DFT results

Sr2CaCu2 in P4/mbm / r²SCAN / cell volume per atom: 30.1 Å^3/atom
triclinic PuCsBr2Cl6 in P-1 / r2SCAN+rVV10 / cell volume per atom: 31.1 Å^3/atom
Y8Zn in I4/mmm / r²SCAN / cell volume per atom: 31.0 Å^3/atom
AsOCl in C2, No. 5 / r2SCAN+rVV10 / cell volume per atom: 21.4 Å^3/atom
Pt$_8$B$_2$P in C2/m, No. 12 / r²SCAN / cell volume per atom: 14.2 Å^3/atom
Ta4Cr3 in P6/mmm / r²SCAN / cell volume per atom: 15.4 Å^3/atom
Ti2MnFeIr2Al2 in P-4m2 / r²SCAN / cell volume per atom: 13.9 Å^3/atom
orthorhombic holmium iron germanide HoFe6Ge6 in Cmcm / r²SCAN / cell volume per atom: 14.2 Å^3/atom
Cs$_2$NpI$_4$Cl$_2$ in C2/m, No. 12 / r2SCAN+U / cell volume per atom: 43.5 Å^3/atom
TaNbMoRh in P4mm, No. 99 / r²SCAN / cell volume per atom: 16.3 Å^3/atom
Ni8Zn36Ga5 in P-43m / r²SCAN / cell volume per atom: 13.6 Å^3/atom [experiment: volume = 14.14 Å³/atom (diffraction)]
TaFeGa in Imma, No. 74 / r²SCAN / cell volume per atom: 14.2 Å^3/atom
Ti$_4$NbIn$_5$ in P4/mmm, No. 123 / r²SCAN / cell volume per atom: 19.2 Å^3/atom
CaPt$_4$As$_6$ in C2/c, No. 15 / r²SCAN / cell volume per atom: 19.5 Å^3/atom
Ag2Au2In in C2/m / r²SCAN / cell volume per atom: 18.1 Å^3/atom
AuSn2Bi in R3m / r2SCAN+rVV10 / cell volume per atom: 26.9 Å^3/atom
Ta2PdSe4S2 in C2/m / r2SCAN+rVV10 / cell volume per atom: 21.6 Å^3/atom
La$_2$Ni$_2$Ga in Cmmm, No. 65 / r²SCAN / cell volume per atom: 21.5 Å^3/atom
Cs$_2$NpPu$_2$Se$_6$ in C2/m, No. 12 / r2SCAN+rVV10 / cell volume per atom: 35.8 Å^3/atom
PdAgZn6 in P-6m2 / r²SCAN / cell volume per atom: 14.3 Å^3/atom
KRhBeH$_6$ in P312, No. 149 / r²SCAN / cell volume per atom: 10.4 Å^3/atom
La$_2$Ru$_2$In in Immm, No. 71 / r²SCAN / cell volume per atom: 23.7 Å^3/atom
In$_2$GePo in I-42d, No. 122 / r2SCAN+rVV10 / cell volume per atom: 33.6 Å^3/atom
TlC3ON3 in C2/c / r²SCAN / cell volume per atom: 16.0 Å^3/atom [experiment: volume = 16.21 Å³/atom (293 K, diffraction)]